Calculated properties

When NiWO4 (P2/c) is measured, the ordered moment is 2.25 μB (single crystal, for Ni, single-crystal neutron diffraction). HSE06+D3 gives wolframite-type NiWO4 (remark: D3 may have made this false) a spin moment of Ni of 1.71 μB.